Simulation summary

With vdW-DF-cx, we obtain for AuNi2In in F222 a density of states within about 0.4 eV of the Fermi level of 0.886 states/eV per atom.

With DFT (r2SCAN), we obtain for Ba4AsI5 in C2/m (remark: doubtful) a hole mass (harmonic mean over directions) of 1.012 m_e.

With PET-MAD-S 1.6+D3(BJ) (machine-learned potential), we obtain for Li2GeSe3 in Imm2 (+2% isotropic strain within the (001) plane) a volume of 23.4 Å³/atom.

Calculations on Na3Br2Cl in Cmcm with SevenNet-l3i5 (machine-learned potential) yield a shear modulus (Hill average) of 10.21 GPa, a Young's modulus (Hill average) of 26.20 GPa, a Poisson's ratio (Hill average) of 0.283, a longitudinal speed of sound in a polycrystal of 3.482 km/s, a transverse speed of sound in a polycrystal of 1.915 km/s and an elastic Debye temperature of 213.8 K.

With DFT (PBEsol), we obtain for LiCuS in P-6m2 a volume of 15.2 Å³/atom.

Calculations on In2Te5 in I4/m (-1.5% isotropic strain within the (001) plane) with DFT (r2SCAN) yield a computed band gap of 1.23 eV.

With hybrid DFT (HSE06), we obtain for GaAl3N4 in P-4m2 (+2% (100) biaxial strain, out-of-plane dimension fixed) a computed smallest direct gap of 4.325 eV. Experimentally, Al0.75Ga0.25N (alloy, wurtzite, P63mc) has a band gap of 5.25 eV (film, 300 K, deep-UV photoluminescence).

Calculations on Pt3Cd in Cmmm with rev-vdW-DF2 yield a density of states within about 0.2 eV of the Fermi level of 0.794 states/eV per atom and a mean Fermi velocity of 4.724 10⁵ m/s.

Calculations on AgFeO2 in I-42d with r²SCAN+rVV10 yield a largest spin moment on one atom of 3.663 μB.

With WC, we obtain for Mg2BeTe3 in Cc a computed smallest direct gap of 2.334 eV.

With DD-RSH-CAM, we obtain for Cs2GeF2Cl4 in I4/mmm a computed smallest direct gap of 7.163 eV.

Calculations on A15 Cr3Si with OFR2 yield a volume of 11.1 Å³/atom. In the lab, it shows a volume of 11.81 Å³/atom (diffraction).

With PET-OMat-S+D3(BJ) (machine-learned potential), we obtain for KMgSb in P4/nmm a formation energy of -0.59 eV/atom.

Calculations on HfMo2O8 in P-3m1 (-1.2% isotropic strain within the (0001) plane) with vdW-DF2 (remark: without LO-TO splitting) yield a highest zone-center phonon frequency of 969 cm-1.

With DFT (r2SCAN), we obtain for Ba3Au2Zn2As4 in P-3m1 (+1.5% uniaxial strain along [1-100]) a lattice constant a of 4.524 Å, a lattice constant c of 16.61 Å, a density of 7.046 g/cm³, a mean distance to the nearest neighbour of 2.785 Å, a shortest distance from As to its first shell of neighbours of 2.538 Å and a longest distance from As to its first shell of neighbours of 2.717 Å.

With HSE06+D3(BJ), we obtain for Sn3S5Se in Cm a formation energy of -0.59 eV/atom.

With LAK, we obtain for Si2SnGe in Cc (+1% axial strain in the [001] direction) an energy relative to the unstrained cell of 1.015 meV/atom and a uniaxial stress, positive in tension of 1.317 GPa.

With SevenNet-l3i5 (machine-learned potential), we obtain for PtNi3Al4 in Cmmm (remark: doubtful: it relaxed to a cell whose proportions differ from the given one's by over 8%) a bulk modulus of 157 GPa.

Calculations on Sn2PbSi in I-42d (uniaxially strained by +2% along [110], zero transverse strain) with DFT (PBEsol) yield a lowest optical phonon at the zone centre (negative if imaginary) of 30.60 cm⁻¹.

Calculations on tiemannite (HgSe) (-2% isotropic strain within the (110) plane) with TPSSh yield a computed band gap of 0.21 eV. Measurements on unstrained HgSe (F-43m) find a band gap of 0.0 eV (zero-gap material).

Calculations on CdAlSbS in R3m with MACE-MPA-0+D3(BJ) (machine-learned potential) (remark: without LO-TO splitting) yield a highest zone-center phonon frequency of 394 cm-1.

With r²SCAN+D3(BJ), we obtain for Hf4S5Te3 in Pm (+0.8% uniaxial strain along [100]) a density of states within about 0.4 eV of the Fermi level of 0.118 states/eV per atom, an energy relative to the unstrained cell of 0.542 meV/atom and a uniaxial stress, positive in tension of 0.854 GPa.

Calculations on Rb2Au2Se3S in Amm2 with DFT-LDA yield a volume of 26.7 Å³/atom.

Calculations on Bi2Sb2SeSTe4 in P2/m with r²SCAN+D4 (remark: doubtful: it includes the strain energy of another functional's geometry) yield a formation energy of -0.27 eV/atom.